ordered GaTe0.25Se0.75 in Cm, No. 8, +2.4% [010] uniaxial strain, lateral dimensions fixed by PBEsol0 => calculated bandgap 1.89 eV
Cr7Ga3 in C2/m, +4.5% uniaxial strain along [010] by TASK => calculated bandgap 0.00 eV
TaNi2Zn3 in P4/mmm by r²SCAN-L => calculated bandgap 0.00 eV
Sr3TeS6 in C2/m, No. 12 by SCAN0 (remark: doubtful) => calculated bandgap 1.73 eV
ordered YGa0.5Al0.5N2 in C2/m, No. 12, uniaxial [010] strain of -0.5% by r2SCAN => calculated bandgap 1.51 eV
PtSe2O6F2 in P-3, No. 147, same cell size and shape as PtS2O6F2 by r²SCAN+rVV10 => calculated bandgap 0.00 eV
Cr7V in I4/mmm, No. 139, pressurized to 4 GPa by r2SCAN => calculated bandgap 0.00 eV
2H-tantalum diselenide, uniaxial [1-100] strain of +2.4% by HSE06+D3(BJ) => calculated bandgap 0.00 eV; vs measured: unstrained TaSe2 (P63/mmc): band gap = 0 eV (a metal, no gap)
NbW5Ta6 in Immm, No. 71, -1.5% biaxial strain in (001), no Poisson relaxation by HSE06 => calculated bandgap 0.00 eV
GaIr4Mn3 in Pmmm, No. 47, (001) plane strained biaxially by -2.4% by r2SCAN => calculated bandgap 0.00 eV
Bi3SbS2Te4 in R3m, No. 160, -3.6% biaxial strain in (0001), no Poisson relaxation by HSE06+D3 => calculated bandgap 0.89 eV
C24H15F6O8PS8 in P-1, No. 2 by r²SCAN+D3(BJ) => calculated bandgap 0.15 eV
Ir2CoPtSi2 in P3m1 by HSE06 => calculated bandgap 0.00 eV
K2NiPbO4 in P2/m, spins alternating (010) planes by HISS => calculated bandgap 3.20 eV
InTlHf2Sc4 in P4/mmm, No. 123, +1.5% biaxial strain in (001), no Poisson relaxation by HSE12s => calculated bandgap 0.00 eV
Ni2Pd2CoMn in P2/m, No. 10, uniaxial [010] strain of +1.5% by HSE06 => calculated bandgap 0.00 eV
MnCdO3 in I4/mcm, No. 140, same cell size and shape as CdTiO3 by r2SCAN => calculated bandgap 0.00 eV
chalcopyrite copper indium telluride, (001) plane strained biaxially by -2% by r²SCAN0 => calculated bandgap 1.82 eV; vs measured: unstrained CuInTe2 (I-42d): band gap = 0.96 eV
MnPd8 in I4/mmm by LDA => calculated bandgap 0.00 eV
C7Cl5N in Pc, No. 7 by HSE06+D3 => calculated bandgap 4.04 eV
CdPb3SSe3 in Imm2, No. 44, uniaxial [100] strain of +1% by r2SCAN => calculated bandgap 1.15 eV
IrZnBr6 in P3, No. 143 by SG4 => calculated bandgap 0.00 eV
TaAs2 (tantalum diarsenide) in C2/m, No. 12, (001) plane strained biaxially by +2% by LDA => calculated bandgap 0.00 eV
ordered In0.75Ga0.25P0.25As0.75 in P3m1, No. 156, +1.5% biaxial strain in (0001), no Poisson relaxation by PBE0 => calculated bandgap 1.04 eV